Ni1 O2 [P63mc], nanosheet, 1 monolayer by HSEsol → calculated lowest direct band-gap energy E_dir 3.211 eV
HCdOF, (010) film, about 11 Å thick (on the ordered crystal's own axes), with Br for the outermost F by DFT (PBEsol) → calculated lowest direct band-gap energy E_dir 1.262 eV
(110) S2 Se1 Zn3 surface [Cmc21], slab thickness = 7.6 Å by hybrid DFT (HSE06) → calculated lowest direct band-gap energy E_dir 3.559 eV
Li3Ba2TaN4 [C2/c], (001) surface, 14.4 Å film by hybrid DFT (HSE06) → calculated lowest direct band-gap energy E_dir 2.336 eV
(010) Cl4 Hg1 K2 surface [C2/m], slab thickness = 8.3 Å by TASK → calculated lowest direct band-gap energy E_dir 4.242 eV
Cd1 Cl2 F2 Rb2, thin film exposing the (100) face, ≈9-Å-thick layer, indices in the ordered crystal's lattice basis by HSE12s → calculated lowest direct band-gap energy E_dir 5.611 eV
(100) Be1 Si1 Te4 Tl2 surface [I-42m], slab thickness = 8.3 Å by DFT (PBEsol) → calculated lowest direct band-gap energy E_dir 0.605 eV
(0001) Bi6 Ca8 Sr1 surface [R-3], slab thickness = 14.5 Å by DFT (PBEsol) → calculated lowest direct band-gap energy E_dir 1.105 eV
(100) Mg1 N4 W1 Zn2 surface [I-42m], slab thickness = 9.4 Å by N12 → calculated lowest direct band-gap energy E_dir 0.376 eV
(100) Cd2 Mg1 S2 Se1 surface [Imm2], slab thickness = 6.2 Å by PBEsol+D3 → calculated lowest direct band-gap energy E_dir 1.996 eV
(100) Al1 In2 N1 P2 surface [Imm2], slab thickness = 9.4 Å by hybrid DFT (HSE06) → calculated lowest direct band-gap energy E_dir 1.479 eV
(11-20) Mg2 Pb2 S5 Sn1 surface [R-3m], slab thickness = 5.9 Å by DFT (PBEsol) → calculated lowest direct band-gap energy E_dir 0.679 eV
(11-20) As1 Ga3 In1 Sb3 surface [R3m], slab thickness = 4.3 Å by HISS → calculated lowest direct band-gap energy E_dir 2.118 eV
Be2ZnSe3 [Cc], (010) surface, 11.3 Å film by hybrid DFT (HSE06) → calculated lowest direct band-gap energy E_dir 3.826 eV
(110) Au1 Ca2 N1 surface [Cmcm], slab thickness = 10.3 Å by r2SCAN+D4 (remark: doubtful: the gap is so narrow that the bands may be crossed or inverted) → calculated lowest direct band-gap energy E_dir 0.314 eV
(100) PbFCl-type BaFI surface, slab thickness = 9.2 Å by hybrid DFT (HSE06) → calculated lowest direct band-gap energy E_dir 4.583 eV
Cd3 K2 P4 Sn1 [Cm] by HISS → calculated lowest direct band-gap energy E_dir 0.377 eV, direction-averaged hole mass mh (harmonic mean) 0.239 m_0
ZnO [Pnma], (100) surface, 8.5 Å film by DFT (LDA) → calculated lowest direct band-gap energy E_dir 1.195 eV [measured: bulk ZnO (P63mc): band gap 3.2 eV (300 K)]
Mg2Pb2Se3Te [P1], (010) surface, 4.2 Å film by DFT (PBEsol) → calculated lowest direct band-gap energy E_dir 2.103 eV
(110) Ga2 S1 Si1 surface [I-42d], slab thickness = 5.9 Å by HISS → calculated lowest direct band-gap energy E_dir 0.991 eV
(110) Al1 In1 P2 surface [I-42d], slab thickness = 8.0 Å by hybrid DFT (HSE06) → calculated lowest direct band-gap energy E_dir 2.494 eV [measured: In0.5Al0.5P (zincblende random alloy, F-43m): smallest direct gap 2.6 eV (film, low-temperature optical absorption)]
RuAsSe [P21/c] by HISS → calculated lowest direct band-gap energy E_dir 1.826 eV
In4NP2As [Cm], (010) surface, 6.0 Å film by hybrid DFT (HSE06) → calculated lowest direct band-gap energy E_dir 1.445 eV
RbLiZnO2 [C2/m], (100) surface, 14.3 Å film by HSE03 → calculated lowest direct band-gap energy E_dir 2.593 eV